Calculated properties

compound	symmetry	case	method	result	experiment
Zn₄STe₃	No. 156	-	CAM-B3LYP	calculated direct band gap 3.909 eV	-
SiCl₃	No. 148	P = 1.5 GPa	HSE06+D3	calculated direct band gap 6.468 eV; median of the energy distribution of optical transitions 11.23 eV	-
Pb3O4	Pbam	+1% uniaxial strain along [100]	HSE	calculated direct band gap 2.637 eV; m_h* (harmonic average over directions) 0.729 mₑ	-
C₃H₃N₇S₃	No. 2	P = 3 GPa	r2SCAN+D3(BJ)	calculated direct band gap 0.794 eV	-
ZrO₂	No. 61	-	DFT-LDA	calculated direct band gap 3.707 eV	ZrO2 (monoclinic, P21/c): smallest direct gap 5.3 eV (electron energy loss spectroscopy)
Ti₂BaO₅	No. 62	-0.8% axial strain in the [010] direction	B1WC	calculated direct band gap 4.528 eV	-
CdAg₃KC₆N₆	No. 149	-	DFT-LDA	calculated direct band gap 2.206 eV	-
Al₂Ga₂InP₅	No. 119	under biaxial strain of -4.5% in the (001) plane, other dimensions fixed	HSE	calculated direct band gap 2.010 eV	-
C5H13Cl3N2Zn	P21	at 6 GPa	DD-PBE0	calculated direct band gap 8.672 eV	-
AlS₂	No. 2	using the GaS₂ cell parameters	DSH	calculated direct band gap 3.323 eV	-
fergusonite LaNbO4	C2/c	-	r²SCAN	calculated direct band gap 4.398 eV	band gap 4.35 eV (monoclinic fergusonite, powder, UV-vis diffuse reflectance)
Zn₄CdMgO₆	No. 143	-	DD-RSH-CAM	calculated direct band gap 3.562 eV	-